First-principles data

With DFT-r2SCAN, we obtain for Au-197 Moessbauer spectrometry of Ba8Ag5Au (I-4) a QS(Au) of -2.44 mm/s, a principal EFG component Vzz at the Au site of -23.0 ×10²¹ V/m² and a ηQ(Au) of 0.00.

Calculations on Cs8I3Br4 (C2/m) with r²SCAN+rVV10 yield a first-neighbor distance r(Cs–Br) of 3.63 Å and a first-neighbor distance r(Cs–I) of 3.73 Å.

With DFT-r2SCAN, we obtain for the 193Ir Mössbauer spectrum of NaBaIr (R-3m) a QS(Ir) of 3.25 mm/s, a principal EFG component Vzz at the Ir site of 21.1 ×10²¹ V/m² and a ηQ(Ir) of 0.00.

Calculations on Ba4Ag3Au (Pmm2) with DFT-r2SCAN yield a principal EFG component Vzz at the Au site of 10.7 ×10²¹ V/m², a ηQ(Au) of 0.76, an absolute value of eQV_zz/h at the gold nucleus of 142 MHz and a max. NQR freq. (Au) of 77.3 MHz.

Calculations on MgHgSe2 (P3m1) with r²SCAN+rVV10 yield a principal EFG component Vzz at the Hg site of -1.35 ×10²¹ V/m² and a ηQ(Hg) of 0.00.

With DFT-HSE06, we obtain for a H interstitial (H_i) in Cu3PSe4 (I-42m) a transition level ε(+/−) measured from the VBM of 0.48 eV and a transition level ε(+/−) measured down from the CBM of 0.47 eV.

With DFT-r2SCAN, we obtain for the 193Ir Mössbauer spectrum of La6CoIrPt2 (R3) a QS(Ir) of 0.04 mm/s, a principal EFG component Vzz at the Ir site of 0.25 ×10²¹ V/m² and a ηQ(Ir) of 0.00.

Calculations on Y3TiFe8 (R3m) with r²SCAN+SOC yield a magnetic anisotropy constant K of 0.014 MJ/m³ and a MAE of 0.0018 meV per magnetic atom.

With r²SCAN+rVV10, we obtain for Ba3P2O8(0001) (R-3m) covered by InSb(111)A (F-43m) a dipole-induced potential shift at the interface of 2.27 eV.

With DFT-r2SCAN, we obtain for Ba4Zn3Si5 (P-6m2) a stiffness matrix element C12 of 33.3 GPa.

Calculations on Co3NiAs4 (Pm) with r²SCAN+SOC yield a magnetic anisotropy constant K of 0.12 MJ/m³, a MAE of 0.026 meV per magnetic atom, a magnetic anisotropy field HK of 1.4 T, a hardness parameter κ of 1.81 and a theoretical maximum energy product of 9 kJ/m³.

Calculations on Sc2Au2Ga (P4/mbm) with DFT-r2SCAN yield a principal EFG component Vzz at the Au site of -16.6 ×10²¹ V/m² and a ηQ(Au) of 0.99.

Calculations on Ca2BiZnO5 (Cmc21) with DFT-r2SCAN yield a Ca a-axis RMS displacement at 298 K of 0.082 Å, a r.m.s. amplitude of vibration of calcium parallel to the b axis at 298 K of 0.086 Å, an rms thermal displacement of Ca atoms parallel to c at 298 K of 0.096 Å, a Bi a-axis RMS displacement at 298 K of 0.070 Å, a r.m.s. amplitude of vibration of bismuth parallel to the b axis at 298 K of 0.079 Å and an rms thermal displacement of Bi atoms parallel to c at 298 K of 0.076 Å.

With r²SCAN with HSE06 band edges, we obtain for Ba on Cs's site in CsNbB2O6 (Pmn21) (in the growth that favours it most) (remark: further charges may be stable) a formation energy in the 0 charge state with the Fermi level at the valence band maximum of 0.88 eV.

With DFT-r2SCAN, we obtain for LaRh3B (Pm-3m) a Curie temperature of 115 K.

With r²SCAN with HSE06 band edges, we obtain for Ge on Cd's site in CdGeN2 (Pna21) (in equilibrium with the phases into which the crystal would decompose) (remark: further charges may be stable) a formation energy in the +1 charge state with the Fermi level at the valence band maximum of -0.39 eV.

Calculations on a native O interstitial (O_i) in bronze-phase TiO2 (at the defect's most favorable μ limit) with r²SCAN with HSE06 band edges yield a formation energy in the +3 charge state with the Fermi level at the valence band maximum of -1.54 eV.

With DFT-r2SCAN, we obtain for the 197Au Mössbauer spectrum of Mg3PtAu (Fmmm) a QS(Au) of -2.42 mm/s, a principal EFG component Vzz at the Au site of -22.6 ×10²¹ V/m² and a ηQ(Au) of 0.23.

Calculations on Fr3CaMn2F9 (P-3m1) with r²SCAN+SOC yield an orbital moment μL of Mn for spins parallel to the c axis of 0.002 μ_B and a μ_orb of Mn (spins ∥ a) of 0.002 μ_B.

Calculations on Ti4Fe2Si5 (Ibam) with r²SCAN+SOC yield a magnetic anisotropy constant K of 0.028 MJ/m³ and a MAE of 0.013 meV per magnetic atom.

With r²SCAN+rVV10 with HSE06 band edges, we obtain for a native In interstitial (In_i) in luzonite-type In3GaAs4 (P-43m) (remark: further charges may be stable) a transition level ε(3+/2+) measured from the VBM of 0.02 eV, a transition level ε(3+/2+) measured down from the CBM of 0.56 eV, a transition level ε(2+/+) measured from the VBM of 0.24 eV, a transition level ε(2+/+) measured down from the CBM of 0.34 eV, a transition level ε(+/0) measured from the VBM of 0.58 eV and a transition level ε(+/0) measured down from the CBM of 0.00 eV.

With DFT-r2SCAN, we obtain for Sr10(PO4)6S (P-3) (at 300 K) a κ-weighted median phonon relaxation time of 3.4 ps.

Calculations on MgZn4O5 (P3m1) with GW (G₀W₀@r²SCAN) yield a theoretical band gap of 3.42 eV. Experimentally, Mg0.2Zn0.8O (wurtzite, P63mc) has a band gap of 3.58 eV (film, 300 K, UV-Vis transmittance and reflectance).

With DFT-r2SCAN, we obtain for Pt2Cu2ZnGa2 (C2/m) a principal EFG component Vzz at the Pt site of 9.76 ×10²¹ V/m² and a ηQ(Pt) of 0.96.

Calculations on MgHf3Co4 (R-3m) with r²SCAN+SOC yield an orbital moment μL of Mg for spins parallel to the c axis of -0.003 μ_B and a μ_orb of Mg (spins ∥ a) of -0.003 μ_B.

With r²SCAN+SOC, we obtain for K2NaFeO3 (Cmme) a magnetic anisotropy constant K of 0.0056 MJ/m³ and a MAE of 0.0040 meV per magnetic atom.

With DFT-r2SCAN, we obtain for Li6NI2Br (I4/m) a principal EFG component Vzz at the Br site of 0.055 ×10²¹ V/m², a ηQ(Br) of 0.00, an absolute value of eQV_zz/h at the bromine nucleus of 0.413 MHz and a max. NQR freq. (Br) of 0.206 MHz.

With r²SCAN+rVV10 with HSE06 band edges, we obtain for interstitial Te in ZrOTe (P4/nmm) (in the growth that favours it most) a formation energy in the +2 charge state with the Fermi level at the valence band maximum of -0.06 eV.

With r²SCAN+rVV10, we obtain for Au-197 Moessbauer spectrometry of Cs2AuHCl6 (I4/mmm) a QS(Au) of -0.16 mm/s, a principal EFG component Vzz at the Au site of -1.48 ×10²¹ V/m² and a ηQ(Au) of 0.00.

With DFT-r2SCAN, we obtain for PaPt2Al (P63/mmc) a principal EFG component Vzz at the Pt site of 5.14 ×10²¹ V/m² and a ηQ(Pt) of 0.00.

Calculations on Mn substituting for In (Mn_In) in In6MoO12 (R-3) (at the defect's most favorable μ limit) with r²SCAN with HSE06 band edges yield a defect formation energy at mid-gap of 0.02 eV.

With r²SCAN+rVV10, we obtain for Cs2IrI2Cl4 (I4/mmm) a modulus of the Ir atomic spin moment with SO coupling of 0.22 μ_B and a total spin moment M_spin with spin–orbit coupling (SOC) of 0.58 μB per formula unit.